HSE06 predicts that InCd2NaTe4 in I-4 has a computed lowest direct bandgap of 1.60 eV. r2SCAN gives Al3PSe3 in Amm2 a computed lowest direct bandgap of 1.60 eV. r²SCAN+U gives VTi2NaO6 in C2/m a computed lowest direct bandgap of 1.08 eV. HSE06 predicts that BaBe2Si2O7 in Fmm2 has a computed lowest direct bandgap of 7.76 eV. HSE06 gives vacancy-ordered double perovskite Rb2PdBr6 in Fm-3m a computed lowest direct bandgap of 1.34 eV. HSE06 predicts that SnSr2 in Fm-3m has a computed lowest direct bandgap of 0.91 eV. HSE06 predicts that TaInF6 in Fm-3m has a computed lowest direct bandgap of 5.26 eV, a ρ_calc of 3.18 g/cm^3 and an energy above the lowest-energy combination of other phases of -83 meV per atom. HSEsol predicts that Sn2SI2 in C2/m has a computed lowest direct bandgap of 1.98 eV, a computed SOC-corrected band gap of 1.78 eV, a ρ_calc of 4.93 g/cm^3 and an energy above the lowest-energy combination of other phases of -1 meV per atom. Experimentally, Sn2SI2 (β, orthorhombic) has a density of 5.325 g/cm³. r²SCAN+U gives ZrMnRbF7 in Cmcm a computed lowest direct bandgap of 4.80 eV. HSE06 predicts that KAgPdBr6 in R3 has a computed lowest direct bandgap of 1.25 eV. HSEsol predicts that TaLi3Se4 in I-42m has a computed lowest direct bandgap of 3.36 eV, a ρ_calc of 4.39 g/cm^3 and an energy above the lowest-energy combination of other phases of 69 meV per atom. HSE06 gives BeB2O4 in Pna21 a computed lowest direct bandgap of 10.49 eV, a ρ_calc of 3.22 g/cm^3 and an energy above the lowest-energy combination of other phases of 10 meV per atom. r²SCAN+U predicts that NiNd2BaO5 in Immm (remark: 4f levels left out) has a computed lowest direct bandgap of 2.74 eV. HSE06 gives Cu2MgSiS4 in Pmn21 a computed lowest direct bandgap of 3.07 eV. When Cu2MgSiS4 (Pmn21) is measured, the band gap is 3.2 eV (powder, UV/Vis/NIR diffuse reflectance). r²SCANh predicts that LaSr2AsO6 in Fm-3m has a computed lowest direct bandgap of 5.63 eV, a ρ_calc of 5.71 g/cm^3 and an energy above the lowest-energy combination of other phases of 160 meV per atom. HSE06 predicts that Nb2CaN4 in Pc has a computed lowest direct bandgap of 2.61 eV.